DFT-PBE predicts that PtNiGeSi in Pm (+2.4% biaxial strain in the (001) plane) has a lattice constant a of 5.608 Å, a lattice constant b of 3.640 Å, a lattice constant c of 5.842 Å, a density of 9.873 g/cm³, a mean distance to the nearest neighbour of 2.392 Å and a shortest distance from Pt to its first shell of neighbours of 2.449 Å.
DFT-PBEsol gives Y5Ni2Bi in I4/mcm (+2.4% biaxial strain in the (001) plane) a lattice constant a of 7.781 Å, a lattice constant c of 12.94 Å, a density of 6.534 g/cm³, a mean distance to the nearest neighbour of 2.906 Å, a shortest distance from Ni to its first shell of neighbours of 2.827 Å and a longest distance from Ni to its first shell of neighbours of 3.052 Å.
PBE+U predicts that MnNaCs$_{2}$F$_{6}$ in C2/m, #12 has a lattice constant a of 11.21 Å, a lattice constant b of 6.287 Å, a lattice constant c of 10.98 Å and a β of the conventional cell of 109.2 °.
DFT-r2SCAN gives ZrAl$_{2}$O$_{5}$ in Cmcm, #63 ((001)-plane biaxial strain: +2%) a lattice constant a of 3.705 Å, a lattice constant b of 9.726 Å, a lattice constant c of 10.08 Å, a density of 4.117 g/cm³, a mean distance to the nearest neighbour of 1.906 Å and a shortest distance from Al to its first shell of neighbours of 1.835 Å.
DFT-PBEsol predicts that WTeMo$_{2}$O$_{12}$ in Cm, #8 has a lattice constant a of 10.69 Å, a lattice constant b of 10.69 Å, a lattice constant c of 3.866 Å, a density of 5.225 g/cm³, a mean distance to the nearest neighbour of 1.818 Å and a β of the conventional cell of 90.04 °.
DFT-PBEsol predicts that SnSi7 in Pm (+0.5% biaxial strain in the (001) plane) has a lattice constant a of 6.514 Å, a lattice constant b of 3.936 Å, a lattice constant c of 6.783 Å, a density of 3.010 g/cm³, a mean distance to the nearest neighbour of 2.380 Å and a shortest distance from Si to its first shell of neighbours of 2.316 Å.
PBE+D3(BJ) predicts that InGaSe2 in R3m (+2.4% uniaxial strain along [11-20]) has a lattice constant a of 3.898 Å, a lattice constant c of 24.18 Å, a density of 5.282 g/cm³, a mean distance to the nearest neighbour of 2.569 Å, a shortest distance from Ga to its first shell of neighbours of 2.513 Å and a longest distance from Ga to its first shell of neighbours of 2.617 Å.
PBE+U predicts that Eu6Pt13Ga4 in Im-3m has a lattice constant a of 9.748 Å.
DFT-PBEsol gives NbTa$_{3}$Se$_{16}$I$_{2}$ in F222, #22 ([001] axis strained uniaxially by +2%) a lattice constant a of 12.75 Å, a lattice constant b of 13.25 Å, a lattice constant c of 13.64 Å, a density of 6.202 g/cm³, a mean distance to the nearest neighbour of 2.523 Å and a shortest distance from Ta to its first shell of neighbours of 2.581 Å.
DFT-PBE gives Al$_{3}$YSc$_{2}$O$_{9}$ in Cmmm, #65 a lattice constant a of 5.204 Å, a lattice constant b of 15.70 Å, a lattice constant c of 3.676 Å, a density of 4.463 g/cm³, a mean distance to the nearest neighbour of 1.930 Å and a shortest distance from Al to its first shell of neighbours of 1.815 Å.
DFT-PBE predicts that Ti$_{2}$SrBaO$_{6}$ in Amm2, #38 ([001] axis strained uniaxially by +1.5%) has a lattice constant a of 3.946 Å, a lattice constant b of 7.891 Å, a lattice constant c of 8.378 Å, a density of 5.305 g/cm³, a mean distance to the nearest neighbour of 2.065 Å and a shortest distance from Sr to its first shell of neighbours of 2.663 Å.
PBE+D3(BJ) predicts that 1T-SnSe$_{2}$ ([11-20] axis strained uniaxially by +0.75%) has a lattice constant a of 3.844 Å, a lattice constant c of 5.992 Å, a density of 5.964 g/cm³, a mean distance to the nearest neighbour of 2.728 Å, a shortest distance from Sn to its first shell of neighbours of 2.728 Å and a longest distance from Sn to its first shell of neighbours of 2.737 Å. In experiments on unstrained SnSe2 (CdI2 type (C6), P-3m1), a = 3.811 Å. In experiments on unstrained SnSe2 (trigonal, P-3m1), the density is 6.01 g/cm³.
DFT-PBE predicts that V$_{2}$FeAuO$_{7}$ in C2, #5 has a lattice constant a of 7.280 Å, a lattice constant b of 8.260 Å, a lattice constant c of 5.088 Å, a density of 5.282 g/cm³, a mean distance to the nearest neighbour of 1.784 Å and a β of the conventional cell of 106.5 °.
rev-vdW-DF2 predicts that ReSnSe$_{4}$ in P-6m2, #187 ((0001)-plane biaxial strain: -0.8%) has a lattice constant a of 3.556 Å, a lattice constant c of 12.46 Å, a density of 7.554 g/cm³, a mean distance to the nearest neighbour of 2.643 Å, a shortest distance from Re to its first shell of neighbours of 2.559 Å and a longest distance from Re to its first shell of neighbours of 2.559 Å.
PBE+D3(BJ) predicts that Cd$_{2}$GeZnO$_{4}$ in Amm2, #38 (6 GPa) has a lattice constant a of 4.190 Å, a lattice constant b of 6.942 Å, a lattice constant c of 6.691 Å, a density of 7.283 g/cm³, a mean distance to the nearest neighbour of 2.053 Å and a mean distance from the Ge site to its 4 nearest neighbours of 1.977 Å.
DFT (LDA) predicts that Nb$_{2}$Cs$_{2}$I$_{3}$Br$_{3}$ in Amm2, #38 ((001)-plane biaxial strain: +0.5%) has a lattice constant a of 5.779 Å, a lattice constant b of 8.027 Å, a lattice constant c of 14.02 Å, a density of 5.476 g/cm³, a mean distance to the nearest neighbour of 2.869 Å and a shortest distance from Br to its first shell of neighbours of 2.669 Å.
DFT-PBEsol predicts that ordered InGa0.5Al0.5S3 in #146 (R3 chemical order, 75% hetero-pairs) has a lattice constant a of 6.340 Å, a lattice constant c of 16.96 Å, a density of 4.377 g/cm³ and a mean distance to the nearest neighbour of 2.445 Å.
DFT-PBEsol gives Ge2CO6 in C2 (+0.8% biaxial strain in the (001) plane) a lattice constant a of 7.752 Å, a lattice constant b of 4.980 Å, a lattice constant c of 5.243 Å, a density of 4.156 g/cm³, a mean distance to the nearest neighbour of 1.549 Å and a shortest distance from C to its first shell of neighbours of 1.397 Å.
DFT-PBE gives HfCo$_{2}$Ge$_{2}$ in Pbcm, #57 a lattice constant a of 7.554 Å, a lattice constant b of 7.058 Å and a lattice constant c of 5.271 Å.
DFT-PBEsol gives K2TaCl6 in Fm-3m a lattice constant a of 9.765 Å, a density of 3.365 g/cm³ and a mean distance to the nearest neighbour of 2.628 Å. Measurements on it find a = 9.978 Å (single crystal, 298 K, single-crystal X-ray diffraction). Measurements on K2TaCl6 (phase not stated) find a density of 3.017 g/cm³.
DFT-PBE gives CuNaSe in P4/nmm, #129 ((110)-plane biaxial strain: +1.6%) a lattice constant a of 4.108 Å, a lattice constant c of 7.008 Å, a density of 4.651 g/cm³, a mean distance to the nearest neighbour of 2.704 Å, a shortest distance from Se to its first shell of neighbours of 2.570 Å and a longest distance from Se to its first shell of neighbours of 2.570 Å. Experimentally, unstrained CuNaSe (P4/nmm) has a = 4.1, c = 6.82 Å (diffraction).
DFT-PBE gives HfTa5C6 in C2/m a lattice constant a of 16.53 Å, a lattice constant b of 3.185 Å, a lattice constant c of 5.510 Å, a density of 14.03 g/cm³, a mean distance to the nearest neighbour of 2.239 Å and a β of the conventional cell of 109.5 °.
DFT-PBEsol gives Ti2NbN3 in Fmmm a lattice constant a of 4.278 Å, a lattice constant b of 4.280 Å, a lattice constant c of 12.78 Å, a density of 6.550 g/cm³ and a mean distance to the nearest neighbour of 2.094 Å.
DFT-PBEsol gives Pb3Si4C5Ge2 in Cm (remark: doubtful) a lattice constant a of 14.59 Å.